DFT (r2SCAN) run on AuFeI4 (gold iron iodide) (No. 82), fixed AgFeI4 cell finished: maximum local spin moment = 3.742 μB
r2SCAN+SOC run on KRhF6 (potassium rhodium fluoride) (No. 148) finished: maximum local spin moment = 1.244 μB, maximum absolute local orbital moment = 0.014 μB
mBJ run on MgVO2 (magnesium vanadium oxide) (No. 12) finished: maximum local spin moment = 2.602 μB
r2SCAN+rVV10 run on Ni2GeO4 (Fd-3m), at 4 GPa finished: maximum local spin moment = 1.671 μB; vs experiment: Ni2GeO4 (cubic, Fd-3m) at ambient pressure: ordered moment 2.2 μB (for Ni, 4.2 K)
SCAN+rVV10 run on K2BaMnBr6 (P-3m1) finished: maximum local spin moment = 4.513 μB
PBE0-1/3 run on NiZrF6 (nickel zirconium fluoride) (No. 225), +1.5% biaxial strain in (001), no Poisson relaxation finished: maximum local spin moment = 1.844 μB, energy relative to the unstrained structure = 5.122 meV/atom, average in-plane normal stress (+ tensile, − compressive) = 3.251 GPa
DFT (LDA) run on MoNbSeTe3 (No. 156) (remark: doubtful: a missing or small moment may come from starting with too little spin, or none) finished: maximum local spin moment = 0.000 μB
HISS run on TmAgSe2 (thulium silver selenide) (No. 113) finished: maximum local spin moment = 1.980 μB
HSE12s run on Mn3HgTe4 (manganese mercury telluride) (No. 1), -1.5% uniaxial deformation along [010] finished: maximum local spin moment = 4.715 μB, energy relative to the unstrained structure = 1.129 meV/atom, stress along the uniaxial loading direction (positive for tension) = -0.706 GPa
AM05+U run on CdVAlO4 (cadmium vanadium aluminum oxide) (No. 74) finished: maximum local spin moment = 1.928 μB
OFR2 run on Ag2FeSnS4 (Fmm2) finished: maximum local spin moment = 3.103 μB
hybrid DFT (HSE06) run on LiFeCl6 (lithium iron chloride) (No. 2), fixed LiRuCl6 cell finished: maximum local spin moment = 3.130 μB
HSE12s run on Ba2CaRuO6 (barium calcium ruthenium oxide) (No. 87) (remark: not the ground state) finished: maximum local spin moment = 1.469 μB
r2SCAN+D3(BJ)-ATM run on Ba2RuInO6 (Fm-3m), +1.5% biaxial strain in the (111) plane (remark: not the ground state) finished: maximum local spin moment = 1.766 μB, energy relative to the unstrained structure = 5.587 meV/atom, average in-plane normal stress (+ tensile, − compressive) = 4.254 GPa
hybrid DFT (HSE06) run on CoTiNi2N (cobalt titanium nickel nitride) (No. 123) (remark: doubtful) finished: maximum local spin moment = 1.713 μB
DFT (PBEsol) run on MnPtBr6 (R-3) (remark: doubtful: two programs disagree under PBEsol) finished: maximum local spin moment = 4.111 μB
PBEsol+SOC run on Mn2GeSe4 (No. 121) finished: maximum local spin moment = 3.875 μB, maximum absolute local orbital moment = 0.016 μB
TASK run on FeNaO6Cl (No. 149) finished: maximum local spin moment = 1.991 μB
hybrid DFT (HSE06) run on Mn2La2O3S2 (No. 139), fixed La2Fe2O3S2 cell finished: maximum local spin moment = 4.222 μB
DFT (LDA) run on K2VMnF6 (potassium vanadium manganese fluoride) (No. 225) finished: maximum local spin moment = 4.773 μB
DFT (r2SCAN) run on MnHgS2 (manganese mercury sulfide) (No. 156) finished: maximum local spin moment = 4.456 μB
PBEsol+SOC run on MnPtO3 (manganese platinum oxide) (No. 148) finished: maximum local spin moment = 4.245 μB, maximum absolute local orbital moment = 0.019 μB
mBEEF run on LaCrO3 (R-3c) (remark: not the ground state) finished: maximum local spin moment = 2.829 μB; vs experiment: LaCrO3 (Pnma): ordered moment 2.49 μB (powder, for Cr, neutron diffraction)
HSE06+D3(BJ) run on CuCl3 (C2/m) finished: maximum local spin moment = 0.775 μB